Computed values

ordered KTa₀.₅Nb₀.₅O₃ [P4/mmm, tetragonal], +4.5% uniaxial strain along [100]
functional: DFT (PBEsol)
atomic volume: 13 Å3/atom

ZnGeN2 [P-6m2]
functional: PET-OMAD-S (machine-learned potential)
atomic volume: 11 Å3/atom
lab value: ZnGeN2 (Pna21): volume = 11.40 Å³/atom (diffraction)

Cu1 Ti1 [Amm2, orthorhombic], -3% uniaxial strain along [100]
functional: DFT-LDA
atomic volume: 13 Å3/atom
lab value: unstrained Cu1 Ti1 (P4/mmm): volume = 14.08 Å³/atom (diffraction)

B2 Co1 V1 [I4̄m2, tetragonal], at 5 GPa
functional: PET-MAD-S 1.6 (machine-learned potential)
atomic volume: 8 Å3/atom

rhombohedral CrI₃
functional: rVV10
atomic volume: 34 Å3/atom

ordered TiSi₀.₅Ge₀.₅ [C2/m, monoclinic], -1.2% biaxial strain in the (001) plane
functional: DFT (PBEsol)
atomic volume: 15 Å3/atom

ordered Sn₀.₂₅Si₀.₇₅O₂ [C2/m, monoclinic], -0.5% biaxial strain in the (100) plane
functional: WC
atomic volume: 9 Å3/atom

Ni3CuIn2 [P-6m2], at 6 GPa
functional: DFT (PBEsol)
atomic volume: 13 Å3/atom